First-principles data

LuMnO3 (space group Pnma) by HSE06 -> computed least direct gap 1.96 eV [lab value: LuMnO3 (P63cm): smallest direct gap 1.5 eV (film, direct Tauc plot)]
CuAu-ordered copper indium ditelluride by HSE06 -> computed least direct gap 0.87 eV, computed band gap with spin-orbit coupling 0.63 eV, computed least direct gap with spin-orbit coupling 0.63 eV [lab value: CuInTe2 (I-42d): band gap 0.95 eV]
CsTeSe3 (space group P21/c, #14) by HSE06 -> computed least direct gap 1.62 eV, computed band gap with spin-orbit coupling 1.27 eV, computed least direct gap with spin-orbit coupling 1.48 eV
CdSnSbP (space group I212121) by HSE06 -> computed least direct gap 0.38 eV, computed band gap with spin-orbit coupling 0.23 eV, computed least direct gap with spin-orbit coupling 0.23 eV
InSrSe2 (space group P1, #1) by HSE06 -> computed least direct gap 1.76 eV, computed band gap with spin-orbit coupling 1.74 eV
VLaN3 (space group P1, #1) by HSE06 -> computed least direct gap 2.01 eV, computed band gap with spin-orbit coupling 1.61 eV
RbGeBr3 (space group Pna21) by HSE06 -> computed least direct gap 2.52 eV, computed band gap with spin-orbit coupling 2.46 eV [lab value: RbGeBr3 (perovskite): band gap 2.74 eV]
spodiosite-type Ca2PO4Cl by HSE06 -> computed least direct gap 7.01 eV, computed band gap with spin-orbit coupling 7.01 eV